Calculated properties

* Mg4 S1 Se2 Te1 (P3m1): PET-OMAD-S (machine-learned potential) (remark: without LO-TO splitting) highest optical phonon frequency at Γ 358 cm⁻¹
* Al5 In3 P8 (Cm): PET-OMat-S (machine-learned potential) (remark: without LO-TO splitting) highest optical phonon frequency at Γ 437 cm⁻¹
* W2MoSe9 (Cmmm): PET-OMAD-S (machine-learned potential) (remark: without LO-TO splitting) highest optical phonon frequency at Γ 264 cm⁻¹
* Ge1 Mg1 N2 (P3m1): MACE-MPA-0 (machine-learned potential) (remark: without LO-TO splitting) highest optical phonon frequency at Γ 786 cm⁻¹
* I1 Mg2 P1 (R3m): vdW-DF-cx (remark: without LO-TO splitting) highest optical phonon frequency at Γ 396 cm⁻¹
* trigonal Te: r2SCAN+D4 (remark: without LO-TO splitting) highest optical phonon frequency at Γ 139 cm⁻¹; vs experiment: highest zone-centre phonon 142 cm⁻¹ (crystalline tellurium, Raman scattering)
* B2 Mn1 Nb1 (Amm2): PET-OMat-S (machine-learned potential) (remark: without LO-TO splitting) highest optical phonon frequency at Γ 782 cm⁻¹
* CoMnB2 (Amm2): SevenNet-l3i5 (machine-learned potential) (remark: without LO-TO splitting) highest optical phonon frequency at Γ 673 cm⁻¹
* Ag2 K2 Se1 Te1 (P4mm), +2.4% uniaxial strain along [001], other dimensions held: PET-OMat-S+D3(BJ) (machine-learned potential) (remark: without LO-TO splitting) highest optical phonon frequency at Γ 143 cm⁻¹
* orthorhombic FeSe2: LDA+U (remark: without LO-TO splitting) highest optical phonon frequency at Γ 340 cm⁻¹
* F3 Hg3 N1 (Pm-3m): PBEsol (remark: without LO-TO splitting) highest optical phonon frequency at Γ 314 cm⁻¹
* 2H-WS2: GFN1-xTB (tight binding) (remark: without LO-TO splitting) highest optical phonon frequency at Γ 450 cm⁻¹; vs experiment: highest zone-centre phonon 438.3 cm⁻¹ (powder, 300 K, infrared reflectance)
* Ge2 O6 Sb1 V1 (Amm2): PBE (remark: without LO-TO splitting) highest optical phonon frequency at Γ 871 cm⁻¹
* Ge1 Si3 (P21/m): Tersoff (force field) (remark: without LO-TO splitting) highest optical phonon frequency at Γ 528 cm⁻¹; vs experiment: Si0.75Ge0.25 (diamond-type random alloy, Fd-3m): highest zone-centre phonon 502 cm⁻¹ (film, 300 K, Raman scattering)
* Ga2 In2 S1 Se3 (P3m1), -2% uniaxial strain along [11-20]: PBE+D3(BJ) (remark: without LO-TO splitting) highest optical phonon frequency at Γ 297 cm⁻¹
* cubic SrF2 (Fm-3m): PBE (remark: without LO-TO splitting) highest optical phonon frequency at Γ 272 cm⁻¹; vs experiment: highest zone-centre phonon 383 cm⁻¹ (fluorite, 300 K)
* Hg1 Te2 Zn1 (P-4m2), -1.5% uniaxial strain along [110]: PET-OMat-S+D3(BJ) (machine-learned potential) (remark: without LO-TO splitting) highest optical phonon frequency at Γ 175 cm⁻¹
* Ba1 Cd2 P2 (P-3m1): r2SCAN (remark: without LO-TO splitting) highest optical phonon frequency at Γ 258 cm⁻¹; vs experiment: highest zone-centre phonon 262 cm⁻¹ (powder, Raman)
* NbPtNi (Imm2): LDA (remark: without LO-TO splitting) highest optical phonon frequency at Γ 231 cm⁻¹
* Fe3 Ni4 Pt1 (R-3m): MACE-MPA-0 (machine-learned potential) (remark: without LO-TO splitting) highest optical phonon frequency at Γ 268 cm⁻¹
* half-Heusler TbNiSb (F-43m): PBEsol (remark: without LO-TO splitting) highest optical phonon frequency at Γ 177 cm⁻¹
* hcp Ru (P63/mmc): PBE (remark: without LO-TO splitting) highest optical phonon frequency at Γ 256 cm⁻¹
* I4 Mn1 Pb1 (R-3m), on the lattice of PbCdI4: PBE+D3(BJ) (remark: without LO-TO splitting) highest optical phonon frequency at Γ 157 cm⁻¹
* Hf1 O6 Si1 Sr2 (Fm-3m): r2SCAN (remark: without LO-TO splitting) highest optical phonon frequency at Γ 863 cm⁻¹
* Cd2 Te3 Zn1 (Imm2), +0.75% uniaxial strain along [001]: PBEsol (remark: without LO-TO splitting) highest optical phonon frequency at Γ 175 cm⁻¹
* Mo1 Te4 W1 (P-6m2), +1.6% uniaxial strain along [1-100]: rVV10 (remark: without LO-TO splitting) highest optical phonon frequency at Γ 270 cm⁻¹
* Ge1 O6 Pb2 Zr1 (Amm2), -2.4% biaxial strain in the (100) plane: PBEsol (remark: without LO-TO splitting) highest optical phonon frequency at Γ 723 cm⁻¹
* HfZrC2 (R-3m), -1% biaxial strain in the (0001) plane: PBEsol (remark: without LO-TO splitting) highest optical phonon frequency at Γ 691 cm⁻¹
* Al12 Mo1 Ti2 W1 (I4/mmm): PET-MAD-S 1.6 (machine-learned potential) (remark: without LO-TO splitting) highest optical phonon frequency at Γ 419 cm⁻¹
* Hf1 O4 Ti1 (Pnc2), on the lattice of SnHfO4: PBEsol (remark: without LO-TO splitting) highest optical phonon frequency at Γ 741 cm⁻¹
* Ni1 Si2 Zr1 (P4/mmm): PET-OMat-S (machine-learned potential) (remark: without LO-TO splitting) highest optical phonon frequency at Γ 356 cm⁻¹
* CaFeOS (Cmcm): MACE-MPA-0 (machine-learned potential) (remark: without LO-TO splitting) highest optical phonon frequency at Γ 580 cm⁻¹